ordered In0.25Ga0.75N (Pm, no. 6), +2% uniaxial strain parallel to [010] by PBE+D3(BJ) -> computed bandgap 0.88 eV; vs experimental value: In0.25Ga0.75N (alloy, wurtzite, P63mc): band gap = 2.71 eV (film, spectroscopic ellipsometry)
GaSrGeH (P3m1, no. 156), +2% biaxial strain in (10-10), no Poisson relaxation by HSE06@PBE -> computed bandgap 0.66 eV
AlCu (R-3m, no. 166) by LDA -> computed bandgap 0.00 eV; vs experimental value: AlCu (body-centered orthorhombic): band gap = 0 eV (metallic, no gap)
SrKCO3F (P-6m2, no. 187) by HSE06@PBE -> computed bandgap 5.99 eV; vs experimental value: optical gap = 6.36 eV (single crystal, UV transmission cut-off wavelength)
ordered ZnTe0.25Se0.75 (P-43m, no. 215) by PBEsol -> computed bandgap 0.99 eV
SnCO4 (I-4, no. 82) by GW (G0W0@PBE) -> computed bandgap 4.69 eV
In2BAlN4 (I-4, no. 82), +2% (001) biaxial strain by HSE06 -> computed bandgap 2.40 eV
Sn3Cu5Ni4 (P3m1, no. 156) by PBE -> computed bandgap 0.00 eV
TiZrHf2O8 (P-42m, no. 111), -2.4% (001) biaxial strain by PBEsol -> computed bandgap 3.33 eV
TaNbCo6 (P-6m2) by LDA (VWN) -> computed bandgap 0.00 eV
ordered AlP0.5As0.5 (R3m, no. 160), -2.4% (0001) biaxial strain by HSE06@PBE -> computed bandgap 1.79 eV
Sb8Se6Te5S, sheet by GLLB-SC -> computed bandgap 0.98 eV